Calculated properties

crystal, symmetry, system, measured, method, remark, result
MnP-type FeAs, Pnma, at 5 GPa, -, DFT-PBE, -, net magnetic moment 0.00 μB per atom
AlTi2Hf2N3, P63/mmc, (0001)-plane biaxial strain: +1%, -, PET-MAD-S 1.6 (machine-learned potential), -, volume 12.7 Å³ per atom
Al3AgLa, I4mm, with the lattice vectors of LaCuAl3, -, rev-vdW-DF2, -, density of states within about 0.2 eV of the Fermi level 0.268 states/eV per atom
ordered Ni2Ge0.5Sn0.5, P-6m2, at 7.5 GPa, -, DFT-PBEsol, -, density of states within about 0.2 eV of the Fermi level 0.581 states/eV per atom
InBNP, P3m1, at 12 GPa, -, PBE0, -, computed band gap 1.58 eV
Ni3PtTi4Si4, Pm, -, -, DFT-PBEsol, -, volume 13.2 Å³ per atom
Al2MgCSi, P3m1, at 3 GPa, -, DFT-PBE, -, computed band gap 0.00 eV
HfZrNb2O8, P-4m2, -2% biaxial strain in the (001) plane, -, DFT-PBE, -, computed band gap 0.00 eV
vacancy-ordered double perovskite potassium hexabromostannate, Fm-3m, -, -, PBE0@PBE, -, computed smallest direct gap 2.994 eV
ordered Cd0.5Zn0.5S0.5Se0.5, Pmm2, at 0.5 GPa, "Cd0.5Zn0.5S0.5Se0.5 (wurtzite, P63mc): band gap = 2.43 eV (film, 300 K, optical transmission)", GW (G0W0@PBE), -, computed smallest direct gap 1.842 eV
ordered Sc0.5In0.5N, Pmn21, uniaxially strained by +1.6% along [001], -, DFT (LDA), -, mean electron effective mass 0.36 electron masses
BeTe3, P-421m, -, -, DFT-PBEsol, doubtful: the cell is unstable against strain in DFT, elastic constant C11 48.12 GPa; elastic constant C12 59.69 GPa; elastic constant C13 18.28 GPa; elastic constant C33 24.99 GPa; elastic constant C44 3.39 GPa; shear modulus (Hill average) 9.43 GPa